Cd₄Cu₂S₅O (C2/m), at a pressure of 10 GPa
functional: r2SCAN
N(E) within ~0.4 eV of E_F: 0.184 states/eV per atom

Sn₇Ge₄Si (P3m1)
functional: OFR2
N(E) within ~0.4 eV of E_F: 0.109 states/eV per atom

copper(I) ferrite (C2/m), under biaxial strain of +2.4% in the (001) plane
functional: PBEsol
N(E) within ~0.4 eV of E_F: 0.634 states/eV per atom
maximum local spin moment: 3.614 μ_B
mean biaxial stress (tension positive): 3.559 GPa
experimental value: unstrained CuFeO2 (C2/m): ordered moment = 4.17 μB (for Fe, 4 K, neutron powder diffraction)

Ti₅TaRu₆ (Cmmm)
functional: AM05
N(E) within ~0.4 eV of E_F: 0.493 states/eV per atom

Ti₃ZrC₃ (Cmcm)
functional: HISS
N(E) within ~0.4 eV of E_F: 0.312 states/eV per atom

Ge8SiC7 (P3m1), at 2 GPa
functional: r²SCAN+rVV10
N(E) within ~0.4 eV of E_F: 0.226 states/eV per atom

Nb₂NiAl₃ (P6₃/mmc), under biaxial strain of +2.4% in the (10-10) plane
functional: MVS
N(E) within ~0.4 eV of E_F: 0.502 states/eV per atom

FePt₃Ni₈ (P2/m), +3% (100) biaxial strain, out-of-plane dimension fixed
functional: PBEsol
N(E) within ~0.4 eV of E_F: 1.368 states/eV per atom
spin polarization ratio near the Fermi energy: -51.86 %
maximum local spin moment: 2.981 μ_B
mean biaxial stress (tension positive): 13.59 GPa

NpGe₃ (P4/mmm)
functional: BEEF-vdW
N(E) within ~0.4 eV of E_F: 1.366 states/eV per atom
maximum local spin moment: 3.585 μ_B

uranium diantimonide (Pnma)
functional: v2-sregTM
N(E) within ~0.4 eV of E_F: 1.067 states/eV per atom
spin polarization ratio near the Fermi energy: 72.85 %
maximum local spin moment: 2.176 μ_B
experimental value: USb2 (P4/nmm): ordered moment = 1.88 μB (for U)

Sn₉Si₇ (P3m1), +1.5% (0001) biaxial strain, out-of-plane dimension fixed
functional: PBEsol
N(E) within ~0.4 eV of E_F: 0.176 states/eV per atom
E_strain: 4.835 meV/atom
mean biaxial stress (tension positive): 1.749 GPa

Li₂WF₆ (P-31m), P-31m ordering, 33% unlike pairs
functional: OFR2
remark: doubtful: the average over energy may be far from the value at the Fermi level itself, and can even change the other way
N(E) within ~0.4 eV of E_F: 0.592 states/eV per atom